Calculated properties

## YAg3C (Pm-3m)
MACE-MPA-0 (machine-learned potential) results
E_f: 0.57 eV/atom

## Fe₂Co₃Pd₃ (P4mm)
PBEsol results
average DOS within approximately ±0.2 eV of the Fermi level: 0.795 states/eV per atom
spin polarisation in the vicinity of the Fermi level: -53.35 %
largest atomic spin magnetic moment: 2.960 Bohr magnetons

## tetragonal yttrium oxide chloride (P4/nmm)
PBEsol0 results
calculated Eg: 7.02 eV

## WReO₆, 2D sheet
LDA results
remark: doubtful
work function φ: 6.21 eV

## ordered Ge₀.₇₅Si₀.₂₅O₂ (P2), +1.5% uniaxial strain along [100]
CHGNet 0.3.0 (machine-learned potential) results
average volume per atom: 9.2 Å3/atom

## ordered Zn₀.₇₅Hg₀.₂₅S₀.₅Se₀.₅ (Pmm2)
PBE results
E_f: -0.59 eV/atom

## LiPO2 (R-3m)
PBE results
average volume per atom: 9.9 Å3/atom

## ordered Cd₀.₅Zn₀.₅Se₀.₅Te₀.₂₅S₀.₂₅ (P3)
PBEsol results
E_f: -0.56 eV/atom

## YScN₂ (P3m1)
LDA results
remark: doubtful: it includes the strain energy of another functional's geometry
E_f: -2.12 eV/atom

## Zn₃Sb₂ (trizinc diantimonide) (P4₂/nmc)
SevenNet-0 (machine-learned potential) results
average volume per atom: 26.2 Å3/atom

## VSiC₂ (P3m1)
rSCAN results
average DOS within approximately ±0.2 eV of the Fermi level: 0.370 states/eV per atom

## ordered GaTe₀.₇₅Se₀.₂₅ (P3m1), +3% uniaxial strain along [0001]
r²SCAN results
calculated Eg: 0.92 eV

## Lu2Co3Si5 (C2/c)
PBE results
net magnetic moment μ: 0.03 μB/atom

## ordered CdSe₀.₅S₀.₅ (P4̄m2)
r²SCAN+rVV10 results
incompressibility: 58 GPa

## ordered CuI₀.₂₅Cl₀.₇₅ (P4̄3m), -2% biaxial strain in the (111) plane
GFN1-xTB (tight binding) results
remark: without LO-TO splitting
highest Γ-point phonon frequency: 249 1/cm

## Nb₂WCN₂ (Imm2)
SevenNet-l3i5 (machine-learned potential) results
average volume per atom: 11.1 Å3/atom

## Sr₂ZrSnO₆ (I4/m), -0.75% biaxial strain in the (001) plane
HSE06@PBE results
calculated minimum vertical band gap: 6.120 eV

## HfTiV2O8 (Pm), -2% biaxial strain in the (001) plane
PBEsol results
average DOS within approximately ±0.4 eV of the Fermi level: 0.221 states/eV per atom
spin polarisation in the vicinity of the Fermi level: 78.78 %
largest atomic spin magnetic moment: 1.028 Bohr magnetons

## AlB2-type yttrium diboride (P6/mmm), -1.5% uniaxial strain along [1-100]
LDA results
average DOS within approximately ±0.2 eV of the Fermi level: 0.340 states/eV per atom
average Fermi velocity: 5.937 10⁵ m/s
total energy per atom referenced to zero strain: 3.146 meV per atom
σ (uniaxial, tension positive): -5.506 GPa

## fcc palladium
PBEsol results
average volume per atom: 14.6 Å3/atom
observed: volume = 14.71 Å³/atom (diffraction)

## CdMnS₂ (P3m1), on the lattice of CdZnS2
PBE+U results
net magnetic moment μ: 1.25 μB/atom

## NiHgF₃ (Pm3̄m)
PBEsol results
average volume per atom: 12.8 Å3/atom

## inverse spinel cadmium indium oxide (Imma), +1.5% biaxial strain in the (001) plane, other dimensions held
MACE-MPA-0 (machine-learned potential) results
total energy per atom referenced to zero strain: 5.393 meV per atom
mean biaxial stress (tension positive): 3.849 GPa

## GaAlO₃ (Cm), -0.8% biaxial strain in the (100) plane
PBE0@PBE results
calculated minimum vertical band gap: 5.962 eV
observed: GaAlO3 (alloy, R-3c): band gap = 6.45 eV (film, XPS energy-loss onset)